In experiments on In (tetragonal, In type, I4/mmm), the work function is 4.08 eV. The (001) facet of In (indium metal) (space group Im-3m, No. 229) (t_film = 7.6 Å) was studied in r2SCAN meta-GGA, where its vacuum work function equals 4.02 eV.
When the (001) surface of TaC (Fm-3m) is measured, the work function is 4.3 eV ((001) face, experiment quoted from Aizawa). the rock-salt tantalum(IV) carbide(001) surface (space group Fm-3m, No. 225) (t_film = 11.1 Å) was studied in DFT (PBEsol), where its vacuum work function equals 3.73 eV.
In the lab, WSi2 (I4/mmm) shows a work function of 4.62 eV. Within DFT (PBE), the C11b tungsten silicide(100) surface (t_film = 4.8 Å) is found to have a vacuum work function of 4.99 eV.
Within BLYP, the AgCu2Sn(001) surface (space group Cmcm, No. 63) (t_film = 4.4 Å) is found to have a vacuum work function of 3.99 eV.
Within DFT (PBE), the L11 PtPd(11-20) surface (space group R-3m, No. 166) (t_film = 9.8 Å) is found to have a vacuum work function of 5.02 eV.
Within DFT-LDA, the BaFe2P2(101) surface (space group I4/mmm, No. 139) (t_film = 14.5 Å) (remark: doubtful) is found to have a vacuum work function of 4.47 eV.
Within HSE06 hybrid DFT, the CsCl-type ScRh(110) surface (t_film = 6.8 Å) (remark: doubtful) is found to have a vacuum work function of 3.84 eV.
Within DFT (PBEsol), the WMo5(100) surface (space group C2/m, No. 12) (t_film = 15.4 Å) is found to have a vacuum work function of 4.19 eV.